| formula | space group | system | expt. | method | remark | calculated bandgap energy [eV] |
|---|---|---|---|---|---|---|
| SrMg2Ag4 | #139 | uniaxial strain ∥ [110]: +3% | - | r²SCAN | - | 0.00 |
| Mn4FePtNi4 | #99 | -0.8% isotropic strain within the (001) plane | - | HSE06 | - | 0.00 |
| C9H6AuClN3PS3 | #2 | - | - | LDA | - | 3.11 |
| FeTaNbO6 | #8 | spiral order, spins rotating in 120° steps | - | HSE06 | - | 2.89 |
| Sr2UCoO6 | #225 | - | - | PBEsol+U | doubtful | 0.00 |
| Hg2Mg2SeTe3 | #156 | - | - | HSE06 | - | 0.53 |
| Bi2S2ICl | P3m1 | - | - | DD-RSH-CAM | - | 1.73 |
| Pd2CuAl | #123 | - | - | r²SCAN | - | 0.00 |
| α-silver aluminium oxide | - | uniaxial strain ∥ [11-20]: -0.75% | unstrained AgAlO2 (3-layer polytype, R-3m): band gap 3.2 eV (powder, diffuse reflectance) | GGA-PBEsol | - | 1.52 |
| HfSeTe | #24 | - | - | GW (G0W0@r²SCAN) | - | 2.51 |
| VSnS4 | I-4 | - | - | BEEF-vdW | - | 0.00 |
| RuPd3 | #221 | - | - | PBEsol+SOC | - | 0.00 |